Calculated properties

[PET-OMat-S (machine-learned potential)] Zn2SeTe [P3m1]: Debye temperature from elastic constants = 231.1 K
[SevenNet-l3i5 (machine-learned potential)] monoclinic AsBi₄BrO₄ [C2/m]: bulk modulus = 39 GPa
[rev-vdW-DF2] orthorhombic germanium monosulfide [Pnma], (100) biaxial strain, ε = +2.4%: length of lattice vector a = 10.45 Å, lattice constant b = 3.773 Å, length of lattice vector c = 4.381 Å, density = 4.026 g/cm3, nearest-neighbor distance averaged over all atoms = 2.457 Å, distance from germanium to the closest atom in its first coordination shell = 2.457 Å; vs observed: GeS (orthorhombic layered, Pnma): a = 10.494, b = 3.642, c = 4.305 Å (single crystal, 300 K, single-crystal XRD, on the paper's own axes); unstrained GeS (orthorhombic, Pnma): density 4.24 g/cm³
[GFN1-xTB (tight binding)] monoclinic C₂Ge₃Si₄Sn [Cm], uniaxial [001] strain of +1%: mean atomic volume = 18.2 Å³ per atom
[PBE] cubic strontium hexaboride [Pm-3m], with the lattice vectors of LaB₆: nearest-neighbor distance averaged over all atoms = 1.878 Å, Sr-site bond length averaged over the 24 nearest neighbours = 3.055 Å
[PBEsol] KBiTi2O6 [P4/mmm]: formation enthalpy = -2.50 eV per atom
[MACE-MPA-0 (machine-learned potential)] Co [Fm-3m]: modulus of rigidity (Hill average) = 105.5 GPa, Young's modulus (Voigt–Reuss–Hill average) = 270.3 GPa, C11 = 292.6 GPa, C12 = 162.8 GPa, C44 = 146.1 GPa, Voigt-Reuss-Hill Poisson ratio ν_VRH = 0.281; vs observed: Young's modulus 199.7 GPa (β (fcc), 298 K), C11 225 GPa (298 K), C12 160 GPa (298 K), C44 92 GPa (298 K), Poisson's ratio 0.337 (β (fcc), 298 K); Co (P63/mmc): shear modulus 76.532 GPa
[rSCAN] monoclinic Hf₂O₉Pb₃Sn [Pm], with the lattice vectors of Pb₃Ti₂SnO₉ (remark: doubtful): effective mass of electrons = 0.33 m₀
[LDA] trigonal C₅GeSn₆ [P3m1]: density = 6.879 g/cm3, nearest-neighbor distance averaged over all atoms = 2.197 Å, length of lattice vector a = 3.574 Å, length of lattice vector c = 18.43 Å, mean distance between the Sn site and its first-shell neighbors = 2.175 Å
[PBE] orthorhombic ordered Hf₀.₂₅Ti₀.₇₅O₂ [Cmmm]: mean atomic volume = 11.2 Å³ per atom
[PBEsol] cubic VZr [Pm-3m] (remark: doubtful): DOS near E_F (about ±0.4 eV) = 1.208 states/eV per atom
[CHGNet 0.3.0 (machine-learned potential)] cubic LaFeO3 [Pm-3m]: mean atomic volume = 12.4 Å³ per atom; vs observed: LaFeO3 (Pnma): volume 12.14 Å³/atom (275 K, diffraction)